First-principles data

- L12 Fe3Ga, uniaxially strained by +1% along [110]: DFT (PBEsol) average volume per atom 12 Å3/atom [measured: unstrained Fe3Ga (Pm-3m): volume 12.67 Å³/atom (diffraction)]
- VCo3 (I4/mmm): DFT (r2SCAN) (remark: doubtful) magnetic moment 0.8 Bohr magnetons per atom
- monoclinic Ta4Pd3Au (Pm, monoclinic), -0.5% equibiaxial strain in (100): DFT (r2SCAN) maximum first-shell Au–neighbour separation r_max 2.790 Å
- tetragonal Sc3Ag2In (P4/mmm, tetragonal), lattice parameters set to Sc3Zn2In values: hybrid DFT (HSE06) D(E) averaged from about 0.2 eV below to about 0.2 eV above EF 0.464 states/eV per atom
- tetragonal Cu2CaGeSe4 (I-42m, tetragonal): SOGGA average volume per atom 23 Å3/atom
- Pt5Ag (P4/mmm), +1.6% biaxial strain in the (100) plane: EAM (force field) energy difference ΔE with respect to the unstrained lattice 6.288 meV atom⁻¹, mean biaxial stress (tension positive) 3.994 GPa
- tetragonal TaFeGa5 (P4/mmm, tetragonal), -0.75% equibiaxial strain in (001): DFT (r2SCAN) average volume per atom 15 Å3/atom
- monoclinic Mo4TiSTe9 (Cm, monoclinic): r2SCAN+rVV10 avg. 1NN shell distance (Ti site) 2.301 Å
- orthorhombic La3NbO7 (Pnma, orthorhombic), -2.4% equibiaxial strain in (100): DFT (PBEsol) lowest zone-center optical phonon frequency (negative if imaginary) 47.64 cm⁻¹, average electronic part of the relative permittivity 5.123, static refractive index n(0) averaged over directions 2.263
- rhombohedral Y2S2Se (R-3m, rhombohedral), lattice parameters set to Bi2S2Se values: HSE06+D3(BJ) computed Eg (direct) 3.745 eV
- tetragonal CoPtNi2Si4 (I4mm, tetragonal), -1.2% equibiaxial strain in (001): HISS computed electronic band gap 0.0 eV
- cubic ZrCu4Cd (F-43m, cubic): hybrid DFT (HSE06) (remark: without LO-TO splitting) ω_max(Γ) 298 cm⁻¹